| compound | space group | case | expt. | theory | remark | result |
|---|---|---|---|---|---|---|
| Sc₃GaAl₂N₆ (scandium gallium aluminum nitride) | Pm | neutral antisite scandium on the aluminum sublattice (site 2 of 2), supercell size: 24 atoms | - | OFR2 | - | computed largest spacing between adjacent energy levels near the Fermi level 0.893 eV; computed HOMO-LUMO energy gap ΔE_HL 0.893 eV |
| Pb₈S₅Se₃ | P1̄ | neutral antisite selenium on the lead sublattice (site 4 of 4), supercell size: 32 atoms | - | M05-2X | - | computed largest spacing between adjacent energy levels near the Fermi level 2.826 eV; computed HOMO-LUMO energy gap ΔE_HL 2.826 eV |
| Mg3ZnSn2O8 | Imm2 | - | - | DD-r²SCANH+SOC | - | computed largest spacing between adjacent energy levels near the Fermi level 5.764 eV; computed HOMO-LUMO energy gap ΔE_HL 5.764 eV |
| orthorhombic BaTiO₃ | - | sodium incorporated on the titanium sublattice, 1 out of 8 | undoped BaTiO3 (tetragonal perovskite): band gap = 3.2 eV (approximate value) | DFT-PBEsol | doubtful: the moment doesn't fit the electron count, so bands are partly filled on this k-mesh | computed largest spacing between adjacent energy levels near the Fermi level 2.360 eV; computed HOMO-LUMO energy gap ΔE_HL 0.000 eV |
| NbCoTe2 | P3m1 | neutral Co vacancy, 36-atom cell | - | DFT-r2SCAN | - | computed largest spacing between adjacent energy levels near the Fermi level 0.215 eV; computed HOMO-LUMO energy gap ΔE_HL 0.000 eV |
| red lead (Pb₃O₄) | - | palladium incorporated on the lead sublattice (6-fold site), 1 out of 12 | undoped Pb3O4 (red lead, P42/mbc): band gap = 2.25 eV | DFT-r2SCAN | - | computed largest spacing between adjacent energy levels near the Fermi level 1.340 eV; computed HOMO-LUMO energy gap ΔE_HL 1.340 eV |
| Ca₂Ga₂O₅ (calcium gallium oxide) | Ima2 | sulfur incorporated on the oxygen sublattice (6-fold site), 1 out of 20 | - | DD-r²SCANH | - | computed largest spacing between adjacent energy levels near the Fermi level 4.636 eV; computed HOMO-LUMO energy gap ΔE_HL 4.636 eV |
| Si₂N₂O | Cmc2₁ | tin incorporated on the silicon sublattice, 1 out of 16 | - | evGW@r²SCAN | - | computed largest spacing between adjacent energy levels near the Fermi level 7.112 eV; computed HOMO-LUMO energy gap ΔE_HL 7.112 eV |
| CuSO₄ | - | neutral vacancy on the oxygen sublattice (2-fold site) in a sheet, supercell size: 24 atoms | - | HSEsol | doubtful | computed largest spacing between adjacent energy levels near the Fermi level 2.627 eV |
| Cs₂Tl₃Br₅ (cesium thallium bromide) | C2/m | - | - | HLE17 | - | computed largest spacing between adjacent energy levels near the Fermi level 4.052 eV; computed HOMO-LUMO energy gap ΔE_HL 4.052 eV |
| chalcopyrite CuBS₂ | - | - | band gap = 3.61 eV (powder, UV-Vis diffuse reflectance) | PBEsol+D3(BJ) | - | computed largest spacing between adjacent energy levels near the Fermi level 1.642 eV; computed HOMO-LUMO energy gap ΔE_HL 1.642 eV |
| MgZn6Se5Te2 | R3m | - | - | r²SCAN0 | - | computed largest spacing between adjacent energy levels near the Fermi level 2.182 eV; computed HOMO-LUMO energy gap ΔE_HL 2.182 eV |
| Ga₂BN₃ | Imm2 | neutral antisite gallium on the nitrogen sublattice (next to 1 B), supercell size: 30 atoms | - | DFT (LDA) | doubtful | computed largest spacing between adjacent energy levels near the Fermi level 1.019 eV |
| K2Li3I5 | C2/m | Zn substituting for Li (4-fold site), 1 in 9 | - | B1WC | - | computed largest spacing between adjacent energy levels near the Fermi level 2.299 eV; computed HOMO-LUMO energy gap ΔE_HL 1.251 eV; net magnetic moment of the simulation cell (spin only) 1 μ_B; largest single-site spin moment (m_max) 0.311 μ_B |
| SrGeP₂ | I4̄2d | - | - | DFT-HSE06 | - | computed largest spacing between adjacent energy levels near the Fermi level 1.354 eV; computed HOMO-LUMO energy gap ΔE_HL 1.354 eV |
| TlCuS (thallium copper sulfide) | P4/nmm | - | - | DFT-HSE06 | - | computed largest spacing between adjacent energy levels near the Fermi level 0.644 eV; computed HOMO-LUMO energy gap ΔE_HL 0.644 eV |
| Mg₂MoInO₆ (magnesium molybdenum indium oxide) | R3 | calcium incorporated on the magnesium sublattice (site 1 of 2), 1 out of 8 | - | DFT-r2SCAN | - | computed largest spacing between adjacent energy levels near the Fermi level 2.284 eV; computed HOMO-LUMO energy gap ΔE_HL 0.000 eV |
| Cd3ZnS2Te2 | Pmm2 | neutral Cd vacancy (next to 4 Te), 32-atom cell | - | DFT (LDA) | - | computed largest spacing between adjacent energy levels near the Fermi level 0.459 eV; computed HOMO-LUMO energy gap ΔE_HL 0.000 eV |
| K3Ni2F7 | I4/mmm | Cs substituting for K (9-fold site), 1 in 6 | - | DD-r²SCANH | not the ground state | computed largest spacing between adjacent energy levels near the Fermi level 9.597 eV; computed HOMO-LUMO energy gap ΔE_HL 9.597 eV; net magnetic moment of the simulation cell (spin only) 8 μ_B; largest single-site spin moment (m_max) 1.862 μ_B |
| Ga₂S₂Te | I4₁md | - | - | TM | - | computed largest spacing between adjacent energy levels near the Fermi level 2.296 eV; computed HOMO-LUMO energy gap ΔE_HL 2.296 eV |
| KH₂CoPO₅ | Pmn2₁ | neutral vacancy on the hydrogen sublattice, supercell size: 40 atoms | - | DFT-r2SCAN | doubtful | computed largest spacing between adjacent energy levels near the Fermi level 0.726 eV; computed HOMO-LUMO energy gap ΔE_HL 0.135 eV |
| 15R-ZnS | - | - | ZnS (sphalerite, F-43m): band gap = 3.8 eV (p-type) | DFT-HSE06 | - | computed largest spacing between adjacent energy levels near the Fermi level 3.374 eV; computed HOMO-LUMO energy gap ΔE_HL 3.374 eV |
| SnGe₂SSe₂ | P3m1 | - | - | DFT-HSE06 | - | computed largest spacing between adjacent energy levels near the Fermi level 0.408 eV; computed HOMO-LUMO energy gap ΔE_HL 0.408 eV |
| Ga₂AlN₃ (gallium aluminum nitride) | P3m1 | - | Ga2AlN3 (alloy, P63mc): band gap = 4.09 eV (film, photoluminescence peak) | DFT-HSE06 | - | computed largest spacing between adjacent energy levels near the Fermi level 3.778 eV; computed HOMO-LUMO energy gap ΔE_HL 3.778 eV |
| RbH₃O₂ | Cmc2₁ | potassium incorporated on the rubidium sublattice, 1 out of 6 | - | DD-r²SCANH | - | computed largest spacing between adjacent energy levels near the Fermi level 8.474 eV; computed HOMO-LUMO energy gap ΔE_HL 8.474 eV |
| alpha-quartz SiO2 | P3121 | neutral Si vacancy, 27-atom cell | undoped SiO2 (quartz, P3121): band gap = 9.0 eV (approximate) | r²SCANh | - | computed largest spacing between adjacent energy levels near the Fermi level 3.220 eV; computed HOMO-LUMO energy gap ΔE_HL 2.017 eV; net magnetic moment of the simulation cell (spin only) 4 μ_B; largest single-site spin moment (m_max) 0.848 μ_B |
| Ga₃Al₃As₄Sb₂ | P3m1 | neutral antisite arsenic on the antimony sublattice (next to 3 Al and 1 Ga), supercell size: 48 atoms | - | DFT-HSE06 | - | computed largest spacing between adjacent energy levels near the Fermi level 0.575 eV; computed HOMO-LUMO energy gap ΔE_HL 0.575 eV |
| 2H delafossite CuAlO₂ | - | arsenic incorporated on the oxygen sublattice, 1 out of 16 | - | DFT-PBEsol | - | computed largest spacing between adjacent energy levels near the Fermi level 0.762 eV; computed HOMO-LUMO energy gap ΔE_HL 0.000 eV |
| InGa₅P₆ (indium gallium phosphide) | Pm | neutral lithium interstitial defect, supercell size: 24 atoms | - | DFT-HSE06 | - | computed largest spacing between adjacent energy levels near the Fermi level 1.999 eV; computed HOMO-LUMO energy gap ΔE_HL 0.000 eV |
| ScTl₂InBr₆ (scandium thallium indium bromide) | R3 | neutral antisite scandium on the thallium sublattice (site 2 of 2), supercell size: 30 atoms | - | DFT-HSE06 | - | computed largest spacing between adjacent energy levels near the Fermi level 1.425 eV; computed HOMO-LUMO energy gap ΔE_HL 0.429 eV; net magnetic moment of the simulation cell (spin only) 2 μ_B; largest single-site spin moment (m_max) 0.726 μ_B |
| H₄FeO₂Br₂ | C2/m | - | - | DFT-HSE06 | doubtful | computed largest spacing between adjacent energy levels near the Fermi level 3.341 eV |
| LiNbO3-type ZnGeO3 | R3c | Pt substituting for Ge, 1 in 8 | - | DFT-HSE06 | - | computed largest spacing between adjacent energy levels near the Fermi level 3.503 eV; computed HOMO-LUMO energy gap ΔE_HL 3.503 eV |